Computed values

Q: What does rVV10 give for monoclinic KrF₃ (#14)?
A: The V/N is 16.4 Å3/atom.

Task: estimate the r2SCAN result for YTaN2O (Pmc21) (at 20 GPa).
Answer: CBM effective mass 0.38 m0

Task: estimate the mBEEF result for Li3NiO2 (P42/mnm).
Answer: formation energy -1.53 eV per atom

Task: estimate the rev-vdW-DF2 result for C18H12P4 (P-1) (at 3 GPa).
Answer: computed minimum direct energy gap 0.431 eV

Task: estimate the rigid-ion Morse (force field) result for orthorhombic Zr₂SrBaO₆ (#44).
Answer: V/N 14.5 Å3/atom

Task: estimate the r2SCAN result for Cu2SiSe2Te (Imm2).
Answer: CBM effective mass 0.26 m0

Q: What does LDA give for monoclinic CuAuRb₂Se₂ (#12)?
A: The orientationally averaged effective hole mass (harmonic average) is 0.375 m0.

Task: estimate the PET-OMat-S (machine-learned potential) result for V5InC2 (Immm).
Answer: VRH shear modulus G 74.70 GPa, E_Hill 196.2 GPa, VRH Poisson's ratio 0.313, longitudinal sound velocity v_l (polycrystalline) 6.435 km s⁻¹, polycrystalline shear wave velocity 3.355 km s⁻¹ and Debye temperature from elastic constants 484.0 K

Q: What does HSE06 give for orthorhombic chromium diarsenide (CrAs₂) (#36) (remark: doubtful: it includes the strain energy of another functional's geometry)?
A: The relative total energy (C2/m phase taken as zero) is -13.82 meV atom⁻¹.

Q: What does LDA give for monoclinic Mg₂Sr₃P₄ (#12) (on the lattice of Sr3Mg2As4)?
A: The computed E_gap is 0.00 eV.

Q: What does PBEsol give for tetragonal Fe₂La₂O₃S₂ (#139) (spins ferromagnetic)?
A: The D(E) averaged from about 0.2 eV below to about 0.2 eV above E_F is 0.568 states/eV per atom, the spin polarisation near the Fermi level is -18.35 % and the maximum site-projected spin moment is 2.947 μB.
Experimentally, Fe2La2O3S2 (anti-Sr2MnO2Mn2Sb2 type, tetragonal, I4/mmm) has an ordered moment of 3.3 μB (for Fe, 1.8 K, neutron powder diffraction).

Q: What does PBEsol give for Sc5SbBi4 (Immm)?
A: The V/N is 25.9 Å3/atom.